DFT results

According to optB88-vdW, LaIrSiP in No. 129 has a computed bandgap energy of 0.00 eV.
According to HSE06, Zn4SnSb in P4/mmm has a computed bandgap energy of 0.00 eV.
According to HSE06, BaAuInGe2 in I4mm has a computed bandgap energy of 0.00 eV.
At the PBEsol level, Zn3SSe2 in P31m (remark: without LO-TO splitting) shows a highest-frequency Γ mode without LO–TO splitting of 305 cm^-1.
According to r2SCAN, NbVMoO8 in No. 8 has a calculated density of 4.112 g/cm³, an average nearest-neighbour interatomic distance of 1.769 Å, an a-axis lattice constant of 19.75 Å, a b of 3.721 Å, a β (conventional cell) of 90.62 deg and an average distance from V to its 5 nearest neighbors of 1.851 Å.
According to PET-MAD-S 1.6 (machine-learned potential), RuPdGa2 in No. 123 has a lowest Γ-point phonon frequency excluding acoustic modes (imaginary reported as negative) of 120.3 cm^-1.
According to HSE06, chalcopyrite copper gallium sulfide in No. 122 (-1% uniaxial strain along [110]) has an a-axis lattice constant of 5.338 Å, a c-axis length of 10.60 Å, a calculated density of 4.343 g/cm³, an average nearest-neighbour interatomic distance of 2.297 Å, a shortest Ga nearest-neighbour distance of 2.289 Å and a maximum distance from Ga to its first-shell neighbors of 2.293 Å. Experiment gives unstrained CuGaS2 (gallite, I-42d) a density of 4.36 g/cm³. Experiment gives unstrained CuGaS2 (tetragonal, I-42d) a = 5.36, c = 10.49 Å.
According to r2SCAN, ordered AlSi0.25Ge0.75P in No. 8 (+2% biaxial strain in the (001) plane) has a mean atomic volume of 21.8 Å3/atom.
According to r2SCAN, Zr6Ti4CuAg in I4/mmm has a calculated density of 6.363 g/cm³, an average nearest-neighbour interatomic distance of 2.986 Å, an a-axis lattice constant of 4.393 Å, a c-axis length of 24.62 Å, an average distance from Ag to its 12 nearest neighbors of 3.005 Å and an average distance from Cu to its 12 nearest neighbors of 3.005 Å.
At the HSE06 level, PdAlTe4 in No. 12 (-2.4% biaxial strain in the (001) plane) shows a DOS near E_F (about ±0.2 eV) of 0.315 states/eV per atom.
At the r2SCAN level, BaGa4Al3 in No. 123 shows an a-axis lattice constant of 4.715 Å, a c-axis length of 7.764 Å, a calculated density of 4.783 g/cm³ and an average nearest-neighbour interatomic distance of 2.745 Å.
According to MS-PBEl, TaVGa2 in No. 38 (+0.8% biaxial strain in the (001) plane) has a mean atomic volume of 15.4 Å3/atom.
At the HSE06 level, ZrSi2 (zirconium disilicide) in No. 63 (-2% biaxial strain in the (001) plane) shows a lowest Γ-point phonon frequency excluding acoustic modes (imaginary reported as negative) of 159.2 cm^-1.
According to HISS, AgZn2GaO4 in No. 121 has a computed minimum vertical band gap of 2.832 eV.
According to PBEsol+DMFT, NbIr2Cu in No. 123 has a largest persistent d-electron local moment in the paramagnet of 0.029 Bohr magnetons, a largest equal-time local magnetic moment of any d shell of 1.686 Bohr magnetons and a quasiparticle mass enhancement factor m*/m_b of 1.037.
At the HISS level, Ca3Al4Cd2 in No. 189 shows a computed bandgap energy of 0.00 eV.
According to Stillinger-Weber (force field), Cd3Zn3S2Se4 in No. 156 has a mean atomic volume of 24.2 Å3/atom.
At the DD-RSH-CAM level, orthorhombic barium disilicide shows a computed bandgap energy of 1.41 eV. In the lab, BaSi2 (Pnma) shows a band gap of 1.3 eV (orthorhombic BaSi2 type, 300 K, indirect).
According to LDA, AgIn2AsS2 in No. 119 (at 4 GPa) has a mean atomic volume of 23.2 Å3/atom.
According to r2SCAN, Ca3PdAl3Ge2 in No. 189 has a phonon-induced electrical resistivity parallel to the basal plane at room temperature of 30.92 micro-ohm cm, an e-ph resistivity at room temperature (I ∥ c) of 43.64 micro-ohm cm, a λ of 0.339 and an electron mean free path at room temperature of 8.938 nm.
At the PET-OMAD-S (machine-learned potential) level, Nb3CN2 in No. 189 (remark: without LO-TO splitting) shows a highest-frequency Γ mode without LO–TO splitting of 606 cm^-1.
At the rev-vdW-DF2 level, SiP in P-3m1 (-2% biaxial strain in the (0001) plane) shows a computed bandgap energy of 0.30 eV. Measurements on unstrained SiP (Cmc21) find a band gap of 1.71 eV.
According to r2SCAN, HfCuAg in No. 107 has a calculated density of 11.64 g/cm³, an average nearest-neighbour interatomic distance of 2.746 Å, an a-axis lattice constant of 3.366 Å, a c-axis length of 8.811 Å and an average Cu-site bond length (10 nearest neighbors) of 2.808 Å.
At the MACE-MPA-0 (machine-learned potential) level, EuAg2GaGe in I4mm shows a lowest Γ-point phonon frequency excluding acoustic modes (imaginary reported as negative) of 59.21 cm^-1.
According to MACE-MPA-0 (machine-learned potential), Zr5Zn in No. 189 (+1.5% shear strain between [1-100] and [11-20]) (remark: without LO-TO splitting) has a highest-frequency Γ mode without LO–TO splitting of 153 cm^-1.
According to rev-vdW-DF2, Bi2S2Te in No. 12 (-1.5% uniaxial strain along [100]) has a mean atomic volume of 29.2 Å3/atom.
At the TPSS level, W5Ru in Cmmm shows a DOS near E_F (about ±0.2 eV) of 0.866 states/eV per atom.
At the rVV10 level, ZrSnSe3Te in No. 156 shows a single-crystal elastic constant C33 of 37.25 GPa, a single-crystal elastic constant C44 of 5.31 GPa and a Poisson's ratio (Hill) of 0.321.
At the r2SCAN level, Mg2ZnHg3Se3Te3 in No. 8 (remark: without LO-TO splitting) shows a highest-frequency Γ mode without LO–TO splitting of 237 cm^-1.
At the LDA level, Zr2Ta2Cu in I4/mmm shows a DOS near E_F (about ±0.2 eV) of 1.148 states/eV per atom.
At the B3LYP level, Ag2CdSiSTe3 in No. 8 shows a mean atomic volume of 30.9 Å3/atom.
According to rVV10, ordered Hf0.5Zr0.5SeTe in No. 12 (-1.6% biaxial strain in the (100) plane) has a lowest Γ-point phonon frequency excluding acoustic modes (imaginary reported as negative) of 56.74 cm^-1.